HfNi2Si2 (I4/mmm), +2% biaxial strain in the (001) plane by GGA-PBE → DOS within ~0.2 eV of EF 0.484 states/eV per atom
zirconium titanium vanadium sulfide (ZrTi2VS8) (P2/m, no. 10) by DFT-LDA → DOS within ~0.4 eV of EF 0.373 states/eV per atom, spin polarization P close to the Fermi level 29.79 %, maximum spin magnetic moment on a single atom 0.590 Bohr magnetons
La2MnSi2 (Pbam) by GGA-PBE → unit-cell parameter a 6.867 Å, unit-cell parameter b 15.10 Å, cell parameter along the c axis 4.534 Å
lead mercury bromide (PbHgBr4), atomically thin sheet by DFT-LDA → calculated smallest direct gap 2.202 eV
Sc4YAlN6 (C2) by DFT-LDA (remark: doubtful: it includes the strain energy of another functional's geometry) → E_f -2.10 eV/atom
FeMnGe (P63/mmc) by PW91 → DOS within ~0.2 eV of EF 0.762 states/eV per atom, spin polarization P close to the Fermi level -23.67 %, maximum spin magnetic moment on a single atom 2.323 Bohr magnetons
Cd4S3Se (C2/m), -1.5% biaxial strain in the (001) plane by PBE+D3 → DOS within ~0.2 eV of EF 0.063 states/eV per atom
ScCu2InO4 (P2/m), +1% biaxial strain in the (001) plane, other dimensions held by mBJ (remark: doubtful) → mh* (harmonic average over directions) 4.572 m0
intermetallic MnFe4Co3 (Cmm2, no. 35) by GGA-PBE → E_f 0.03 eV/atom
barium palladium zinc arsenide (BaPdZnAs2) (C2/m, no. 12), +2.4% biaxial strain in the (001) plane, other dimensions held by revPBE → DOS within ~0.2 eV of EF 0.478 states/eV per atom
Ga2In2N3As (P3m1, no. 156) by r2SCAN+D3(BJ) → average volume per atom 16.1 Å³ per atom
In3Te2S (I4/mmm), at 3 GPa by SevenNet-l3i5 (machine-learned potential) → average volume per atom 26.6 Å³ per atom
indium gallium scandium nitride (InGaSc2N4) (R3m, no. 160), -1.5% biaxial strain in the (0001) plane by GGA-PBE → average volume per atom 14.0 Å³ per atom
barium bismuth hafnium oxide (BaBi2HfO6) (R32, no. 155) by r2SCAN+rVV10 → electron effective mass m* 0.56 m0
BaSr2Nb3O9 (P-3m1) by AM05 → elastic stiffness coefficient c33 283.8 GPa, elastic stiffness coefficient c44 116.8 GPa, Poisson's ratio (Voigt–Reuss–Hill average) 0.281, isotropic aggregate VP 7.151 km/s, polycrystalline transverse sound velocity 3.945 km/s, elastic-constant Debye temperature TD 553.6 K
Ba2CuTeSe6 (I4/m) by PET-OMat-S (machine-learned potential) (remark: without LO-TO splitting) → highest optical phonon frequency at Γ 202 cm^-1
ordered HgSe0.5Te0.5 (Amm2, no. 38) by MACE-MPA-0 (machine-learned potential) → E_f -0.06 eV/atom
tantalum niobium molybdenum phosphide (TaNbMo4P6) (Cm, no. 8), -4.5% biaxial strain in the (100) plane, other dimensions held by GGA-PBEsol → strain energy 116.8 meV/atom, half-trace of the in-plane stress tensor (compression negative) -31.58 GPa
ordered Ge0.5Si0.5O2 (Pc, no. 7), +1.5% uniaxial strain along [010] by GGA-PBEsol → longest O bond length in the first coordination shell 1.756 Å, average strain perpendicular to the loading direction -0.134 %
hafnium tantalum titanium silicide (HfTaTi2Si4) (Pmm2, no. 25) by GGA-PBEsol → DOS within ~0.2 eV of EF 0.545 states/eV per atom
intermetallic NbRuRhCo (Pmmm, no. 47) by GGA-PBEsol → unit-cell parameter a 3.729 Å, unit-cell parameter b 3.765 Å, cell parameter along the c axis 3.812 Å, ρ_calc 11.04 g/cm³, mean nearest-neighbour distance 2.650 Å, minimum first-shell coordination distance d_min of Ru 2.650 Å
WMoS2Se2 (P-6m2) by DFT-LDA → mh* (harmonic average over directions) 0.760 m0
beryllium zinc cadmium sulfide (Be2ZnCd3S6) (P1, no. 1) by SevenNet-0+D3(BJ) (machine-learned potential) → E_f -0.82 eV/atom
cubic ZrO2 (Fm-3m, no. 225) by PBE0 → calculated smallest direct gap 6.135 eV; vs measured: ZrO2 (monoclinic, P21/c): smallest direct gap = 5.3 eV (electron energy loss spectroscopy)